Simulation summary

formula & symmetry & system & functional & remark & net magnetic moment [μB per atom] & experimental value \\
\hline
K$_{3}$Mn$_{2}$FeF$_{9}$ & P6$_{3}$/mmc, no. 194 & - & PBE+U & - & 0.00 & - \\
Mn3Co4AgO12 & Im-3 & - & r²SCAN & - & 0.90 & - \\
Cr$_{5}$FeSe$_{3}$Te$_{3}$ & P3m1, no. 156 & -1% biaxial strain in the (0001) plane & GGA-PBEsol & - & 1.47 & - \\
ZrTaCoSi$_{2}$ & I-4m2, no. 119 & -3% biaxial strain in the (001) plane & WC & - & 0.33 & - \\
bcc Fe & - & - & LDA & - & 2.11 & saturation moment per atom 2.22 μB (magnetization) \\
Ag$_{8}$VO$_{6}$ & P6$_{3}$cm, no. 185 & - & PBE+U & - & 0.00 & - \\
CoSO4 & Cmcm & at 1.5 GPa & GGA-PBE & - & 0.50 & - \\
KFeSe$_{2}$ & C2/c, no. 15 & +3% biaxial strain in the (001) plane & r²SCAN & not the ground state & 0.75 & - \\
Sr$_{5}$V$_{2}$InO$_{10}$ & I4/mmm, no. 139 & - & PBE+U & - & 0.17 & - \\
RuV$_{3}$O$_{9}$ & C2/c, no. 15 & - & r²SCAN & - & 0.08 & - \\
Na$_{2}$Mn$_{2}$Sb$_{2}$O$_{7}$ & P-3m1, no. 164 & - & r²SCAN & - & 0.61 & - \\
CdMnSe2 & Cm & +1.6% biaxial strain in the (010) plane & PBEsol0 & - & 0.00 & - \\
Ni$_{3}$Au & Pm-3m, no. 221 & - & GGA-PBEsol & doubtful & 0.37 & Ni0.75Au0.25 (alloy, Fm-3m): saturation moment per atom 0.32 μB (quenched solid solution, from saturation magnetisation extrapolated to 0 K) \\
Fe3Pt2Co3 & P-4m2 & +1% biaxial strain in the (001) plane, other dimensions held & GGA-PBEsol & - & 1.77 & - \\
W$_{3}$VSe$_{6}$Te$_{2}$ & P3m1, no. 156 & - & PBE+D3(BJ) & - & 0.07 & - \\
VReSe$_{4}$ & P-6m2, no. 187 & - & revPBE & - & 0.06 & - \\